When Hf2CN4 (space group P-3m1) is calculated with r²SCAN, the calculated minimum direct energy gap is 3.081 eV.
When AlTlSSe (space group Pm) is calculated with vdW-DF2, the polycrystalline shear modulus in the Voigt-Reuss-Hill approximation is 9.26 GPa, the Hill-averaged Young's modulus is 24.39 GPa and the Poisson's ratio from the Hill-averaged bulk and shear moduli is 0.317.
We ran PET-OMAD-S (machine-learned potential) on ordered Ga0.5Al0.5BN2 (space group Amm2) (biaxial ε_∥ = +0.8%, (001) plane) and found that its κ_l,avg (300 K) is 58.46 W/m-K and its average lattice thermal conductivity of the isotopically pure crystal at 300 K is 61.43 W/m-K.
We ran BEEF-vdW on MgCdSSe (space group P63mc) and found that its calculated minimum direct energy gap is 1.353 eV.
We ran r²SCAN on ordered KNa0.5Li0.5Te0.75Se0.25 (space group Fmm2) and found that its atomic volume is 31.3 Å³ per atom.
We ran MACE-MPA-0 (machine-learned potential) on MnCo2Al4 intermetallic (space group R-3m) (remark: not the ground state; without LO-TO splitting) and found that its highest Γ-point phonon frequency is 337 cm⁻¹.
We ran r²SCAN+rVV10 on Cs6H4IBr (space group C2/m) and found that its atomic volume is 37.5 Å³ per atom.
When the zirconium aluminum nitride Zr2AlN (space group R-3m) (lattice fixed to that of Zr2InN) is calculated with SevenNet-0 (machine-learned potential), the frequency of the lowest Γ-point optical mode (negative values denote imaginary frequencies) is 108.0 cm⁻¹.
We ran DD-RSH-CAM on the scandium indium tungsten oxide ScInWO6 (space group P-31c) and found that its calculated E_gap is 5.17 eV.
We ran ωB97X on Kr (space group P63/mmc) and found that its calculated minimum direct energy gap is 12.92 eV. Experiment gives Kr (Fm-3m) a band gap of 11.59 eV.
When the strontium lanthanum niobium oxide Sr2LaNbO6 (space group R-3) is calculated with WC, the calculated E_gap is 3.18 eV.
We ran r²SCAN on the cesium rhenium oxide Cs3ReO4 (space group I-42m) (remark: doubtful: two programs disagree under PBEsol) and found that its Δn (n_e − n_o) is -0.034.